Q: What does PBEsol give for CsO (Immm) (+2% uniaxial strain along [001])?
A: The lattice constant a is 4.263 Å, the lattice constant b is 6.338 Å, the lattice constant c is 7.597 Å, the density is 4.818 g/cm³, the mean distance to the nearest neighbour is 2.208 Å and the shortest distance from Cs to its first shell of neighbours is 2.921 Å.
Measurements on CsO (Immm) find a = 4.322 Å (experimental cell quoted beside DFT, on the paper's own axes). Measurements on unstrained CsO (Immm) find a density of 4.74 g/cm³ (powder, X-ray density).

Q: What does PBEsol give for CdPb2S2Se (No. 156)?
A: The lattice constant a is 4.112 Å, the lattice constant c is 10.04 Å, the density is 7.571 g/cm³ and the mean distance to the nearest neighbour is 2.854 Å.

Task: estimate the PBE+D3(BJ) result for Sb2S3 (No. 62) (+0.75% [010] uniaxial strain).
Answer: lattice constant a 11.15 Å, lattice constant b 3.875 Å, lattice constant c 10.89 Å, density 4.793 g/cm³, mean distance to the nearest neighbour 2.545 Å and shortest distance from S to its first shell of neighbours 2.501 Å
In experiments on Sb2S3 (Pnma), a = 11.32, b = 3.833, c = 11.233 Å (diffraction, on the paper's own axes). In experiments on unstrained Sb2S3 (Pnma), the density is 4.65 g/cm³ (288 K).

Task: estimate the PBEsol result for MoTa5C3N3 (No. 156) (-1% [11-20] uniaxial strain).
Answer: lattice constant a 2.979 Å, lattice constant c 16.44 Å, density 14.27 g/cm³, mean distance to the nearest neighbour 2.176 Å, shortest distance from Ta to its first shell of neighbours 2.167 Å and longest distance from Ta to its first shell of neighbours 2.245 Å

Task: estimate the PBEsol result for SnGe3Te4 (Cmmm).
Answer: lattice constant a 8.492 Å, lattice constant b 11.99 Å, lattice constant c 4.233 Å, density 6.525 g/cm³ and mean distance to the nearest neighbour 2.962 Å

Task: estimate the PBEsol result for FeVN2 (No. 115).
Answer: lattice constant a 3.056 Å, lattice constant c 4.208 Å, density 5.696 g/cm³, mean distance to the nearest neighbour 1.845 Å, shortest distance from N to its first shell of neighbours 1.834 Å and longest distance from N to its first shell of neighbours 1.877 Å

Q: What does PBE+D3(BJ) give for VInP2Br2 (No. 187) ((0001) in-plane biaxial strain of +0.5%)?
A: The lattice constant a is 3.685 Å, the lattice constant c is 11.74 Å, the density is 4.661 g/cm³, the mean distance to the nearest neighbour is 2.602 Å, the shortest distance from In to its first shell of neighbours is 2.920 Å and the longest distance from In to its first shell of neighbours is 2.920 Å.

Q: What does PBE give for NbTi6N7 (No. 166) (-1.5% [0001] uniaxial strain)?
A: The lattice constant a is 3.028 Å, the lattice constant c is 51.25 Å, the density is 5.852 g/cm³, the mean distance to the nearest neighbour is 2.124 Å, the shortest distance from Ti to its first shell of neighbours is 2.109 Å and the longest distance from Ti to its first shell of neighbours is 2.127 Å.